Computed values

At the GGA-PBEsol level, GeSi₃ (P-4m2, tetragonal) shows a cell volume per atom of 20.6 A^3/atom.
According to GGA-PBEsol, rock-salt NaI has a G_Hill of 9.15 GPa, a VRH Young's modulus of 23.31 GPa, a single-crystal elastic constant C11 of 36.19 GPa, a single-crystal elastic constant C12 of 7.59 GPa, a single-crystal elastic constant C44 of 6.74 GPa and a Voigt-Reuss-Hill Poisson ratio ν_VRH of 0.273. When it is measured, the shear modulus is 8.5 GPa (cubic, polycrystal, 293 K), the Young's modulus is 22 GPa, the C11 is 30.3 GPa (295 K), the C12 is 8.8 GPa (NaCl structure, single crystal, 298 K, adiabatic, ultrasonic), the C44 is 7.42 GPa (NaCl type, single crystal, 298 K, adiabatic) and the Poisson's ratio is 0.28.
At the GGA-PBEsol level, γ-MoC (P-6m2) (at 15 GPa) shows a ρ_0λ within the basal plane of 14.77 10⁻¹⁶ Ω m² and a c-axis resistivity–mean free path product of 17.86 10⁻¹⁶ Ω m².
According to GGA-PBEsol, SnSi₃ (P3m1, trigonal) (cell parameters taken from GeSi₃) has an electronic DOS in a window of about ±0.2 eV centered on the Fermi energy of 0.126 states/eV per atom.
According to HSE06 hybrid DFT, NaYS₂ (R-3m, rhombohedral) (pressurized to 2 GPa) has a calculated bandgap energy of 3.14 eV. Measurements on NaYS2 (R-3m) find a band gap of 4.01 eV (doped, band edge in photoluminescence excitation).
According to GGA-PBEsol, C15 ZrMo₂ (Fd-3m, cubic) (-2.4% (001) biaxial strain) has a c-axis resistivity–mean free path product of 10.61 10⁻¹⁶ Ω m², a strain energy per atom of 16.28 meV atom⁻¹ and an average of the two in-plane principal stresses (tension taken as positive) of -6.097 GPa.
At the GGA-PBEsol level, halite (NaCl) (pressurized to 8 GPa) (remark: doubtful) shows an average lattice thermal conductivity at 300 K of 16.98 W/mK and a direction-averaged lattice contribution to the thermal conductivity at 300 K with every element isotopically pure of 17.38 W/mK. Experimentally, NaCl (halite, Fm-3m) at ambient pressure has a thermal conductivity of 6.5 W/(m K) (298 K).
According to optB88-vdW, Ca₃Tl₂Cd (P-3m1, trigonal) has a polycrystalline longitudinal elastic wave velocity v_l of 3.085 km/s, a transverse wave speed c_T in a polycrystalline solid of 1.750 km/s and a Debye temperature from elastic constants of 188.8 K.
According to MACE-MPA-0 (machine-learned potential), NiRhAl₂ (P4/mmm, tetragonal) has a compression modulus of 186 GPa.
According to GFN1-xTB (tight binding), B₂NP (P-4m2, tetragonal) has a harmonic mean of the directional hole effective masses of 0.401 m_0, a G_Hill of 190.8 GPa, a VRH Young's modulus of 450.6 GPa, a single-crystal elastic constant C11 of 512.4 GPa and a single-crystal elastic constant C12 of 48.35 GPa.
At the PET-OMat-S (machine-learned potential) level, Nb₃CN (R3m, rhombohedral) shows a G_Hill of 94.63 GPa, a VRH Young's modulus of 250.8 GPa, a single-crystal elastic constant C11 of 394.4 GPa, a single-crystal elastic constant C12 of 134.0 GPa, a single-crystal elastic constant C13 of 183.7 GPa and a single-crystal elastic constant C33 of 357.3 GPa.
According to optB86b-vdW, B₂NAs (P-4m2, tetragonal) (+1% (001) biaxial strain) has a cell volume per atom of 9.8 A^3/atom.
At the GGA-PBE level, YGaN₂ (P3m1, trigonal) (-2% (0001) biaxial strain) shows a calculated bandgap energy of 0.96 eV.
According to TPSS, Hf₂VB₆ (R-3m, rhombohedral) has an electronic DOS in a window of about ±0.4 eV centered on the Fermi energy of 0.252 states/eV per atom.
At the AM05 level, GaBP2 (P-4m2) (+1% biaxial strain in the (001) plane) shows a cell volume per atom of 15.7 A^3/atom.
According to HSE06 hybrid DFT, α-AlF₃ (pressurized to 10 GPa) has a calculated bandgap energy of 11.06 eV. In the lab, AlF3 (R-3c) at ambient pressure shows a band gap of 11.0 eV (approximate value).
According to GGA-PBEsol, wurtzite ZnSe has an E_form of -0.66 eV atom⁻¹. When ZnSe (α, F-43m) is measured, the formation enthalpy is -157.8 kJ/mol (298.15 K, second-law evaluation, uncertainty 13, torsion-effusion vapour pressure).
At the SevenNet-0+D3(BJ) (machine-learned potential) level, CdCSe3 (R-3c) shows a lowest zone-center optical phonon frequency (negative if imaginary) of -55.13 1/cm.
At the GGA-PBEsol level, Mg₂TiSnO₆ (R3, rhombohedral) (remark: doubtful) shows a harmonic mean of the directional hole effective masses of 1.730 m_0.
According to GGA-PBE, Sc₂C (P-3m1, trigonal) has an electronic DOS in a window of about ±0.2 eV centered on the Fermi energy of 0.902 states/eV per atom and an average electron speed at the Fermi level of 2.104 10⁵ m/s.
At the GGA-PBEsol level, TaNbN₂ (P-6m2, hexagonal) shows a G_Hill of 242.2 GPa, a VRH Young's modulus of 590.4 GPa, a single-crystal elastic constant C11 of 637.4 GPa, a single-crystal elastic constant C12 of 219.8 GPa, a single-crystal elastic constant C13 of 153.5 GPa and a single-crystal elastic constant C33 of 833.9 GPa.
According to GGA-PBEsol, ScCuS₂ (P3m1, trigonal) (+0.8% [0001] uniaxial strain) (remark: without LO-TO splitting) has a highest phonon wavenumber at q = 0 (without LO–TO splitting) of 368 1/cm.
According to GGA-PBEsol, B₄P₃N (Cm, monoclinic) (remark: doubtful: the gap is so narrow that the bands may be inverted) has a harmonic mean of the directional hole effective masses of 0.349 m_0.
At the DFT-LDA level, NbFeSb half-Heusler shows a calculated bandgap energy of 0.54 eV. Measurements on NbFeSb (F-43m) find a band gap of 0.41 eV (room-temperature FTIR reflectance).